Q: What does PBE+D3(BJ) give for wurtzite aluminum nitride ((11$\bar{2}$0) biaxial strain, ε = -1.5%)?
A: The volume is 10.3 Å³/atom.
In experiments on unstrained AlN (P63mc), the volume is 10.43 Å³/atom (diffraction).

Q: What does r2SCAN+rVV10 give for ZrPtSe$_4$ (space group P2/m)?
A: The volume is 23.5 Å³/atom.

Task: estimate the MACE-MPA-0 (machine-learned potential) result for silver gallium oxide (space group I$\bar{4}$2d).
Answer: volume 14.2 Å³/atom
When AgGaO2 (Pna21) is measured, the volume is 13.59 Å³/atom (293 K, diffraction).

Task: estimate the DFT-PBEsol result for YZnGaO$_4$ (space group R3m) ((10$\bar{1}$0) biaxial strain, ε = -0.8%).
Answer: volume 12.1 Å³/atom

Q: What does PBE+D3(BJ) give for ordered SnS$_{1.5}$Se$_{0.5}$ (space group P2$_1$/m) ((001) biaxial strain, ε = -1.5%)?
A: The volume is 22.9 Å³/atom.

Task: estimate the DFT-PBE result for HfZr$_2$TaO$_8$ (space group Amm2).
Answer: volume 11.3 Å³/atom

Q: What does DFT-r2SCAN give for CaHfMoO$_6$ (space group P312)?
A: The volume is 13.3 Å³/atom.

Task: estimate the DFT (LDA) result for Al2InGa3N3Sb3 (space group P31m).
Answer: volume 19.2 Å³/atom

Task: estimate the DFT-PBEsol result for double perovskite Ba₂CoO₆W.
Answer: volume 13.0 Å³/atom
Experimentally, it has a volume of 13.33 Å³/atom (diffraction).

Q: What does MACE-MPA-0 (machine-learned potential) give for SnGe3Te4 (space group C2/m) (-2.4% uniaxial strain along [100])?
A: The volume is 28.2 Å³/atom.

Q: What does SCAN give for SnSi$_2$C$_3$ (space group I$\bar{4}$m2) ((001) biaxial strain, ε = -1.2%)?
A: The volume is 11.9 Å³/atom.

Q: What does MACE-MPA-0 (machine-learned potential) give for SrSn$_2$As$_2$ (space group R$\bar{3}$m) ((0001) biaxial strain, ε = +0.8%)?
A: The volume is 28.7 Å³/atom.
Experimentally, unstrained SrSn2As2 (R-3m) has a volume of 27.27 Å³/atom (diffraction).

Task: estimate the MACE-MPA-0 (machine-learned potential) result for PbFe2ZrO6 (space group P4/mmm) (at 6 GPa).
Answer: volume 11.4 Å³/atom

Q: What does DFT-PBEsol give for Co$_6$GeSi$_5$ (space group Pmm2) (-1.5% uniaxial strain parallel to [001])?
A: The volume is 11.1 Å³/atom.

Task: estimate the DFT-PBE result for Ti4Si3Ge (space group Pmmm).
Answer: volume 15.0 Å³/atom

Q: What does PET-OMat-S+D3(BJ) (machine-learned potential) give for magnesium metagermanate (space group Cm) (+1% uniaxial strain parallel to [100])?
A: The volume is 11.0 Å³/atom.
As measured, unstrained MgGeO3 (C2/c) has a volume of 10.88 Å³/atom (293 K, diffraction).